First-principles data

[PBEsol] KTaO₃ in R3̄: volume = 15 A^3/atom [measured: KTaO3 (Pm-3m): volume 12.69 Å³/atom (298 K, diffraction)]
[LDA] Nb₅Se₃S in Cm: density of electronic states g(E) within roughly 0.2 eV on either side of the Fermi level = 0.552 states/eV per atom